Simulation summary

Formula, Space group, Case, Theory, Computed lowest direct band-gap energy E_dir [eV], experiment
NaInSe2, R-3m, -, DFT-HSE06, 2.177, -
α-LiGaO2, -, -, DFT-PBEsol, 4.220, LiGaO2 (Pna21): band gap = 5.2 eV
wurtzite CdSe, P63mc, at 1 GPa, DFT-PBEsol, 0.569, "CdSe (hexagonal, P63mc) at ambient pressure: band gap = 1.74 eV"
rock-salt KCl, -, -, DFT-PBEsol, 5.092, "band gap = 8.5 eV (NaCl structure, approximate value)"
coloradoite (HgTe), -, at 8 GPa, PBEsol0, 0.989, "HgTe (F-43m) at ambient pressure: band gap = 0 eV (a semimetal, at an unstated temperature)"
cubic CdS, F-43m, -, GW (G0W0 from PBEsol), 1.874, "band gap = 2.53 eV (zincblende, 300 K, direct)"
delafossite CuScO2, R-3m, -, DFT-PBEsol, 2.208, "optical gap = 3.88 eV (3-layer polytype, powder, UV-vis absorption spectra)"
LaYO3, P3m1, -, DFT-PBEsol, 4.340, -
Sc2InN3, I4/mmm, -0.75% biaxial strain in the (001) plane, PBE0, 2.311, -
PtS, P42/mmc, -, GW (G0W0 from PBE), 1.335, "band gap = 0.64 eV (tetragonal, B17, polycrystal, thermal gap, p-type)"
KH, Fm-3m, on the lattice of RbH, DFT-PBE, 3.349, -
Li3Sb, Fm-3m, -, GW (G0W0 from PBE), 3.237, "Li3Sb (Fm-3m): smallest direct gap = 3.1 eV (film, optical)"
Cs2AgBiBr6, Fm-3m, -, WC, 2.218, "Cs2AgBiBr6 (Fm-3m): smallest direct gap = 2.5 eV (film, optical absorption)"
antifluorite Li2O, -, -3% biaxial strain in the (001) plane, HSE06@PBE, 7.548, -
hexagonal ZnSe, -, -, HSE06@PBE, 2.402, "band gap = 2.8 eV (wurtzite, 0 K, direct)"
ZnO, F-43m, +0.75% biaxial strain in the (001) plane, DFT-HSE06, 2.350, "unstrained ZnO (zinc blende, F-43m): band gap = 3.27 eV"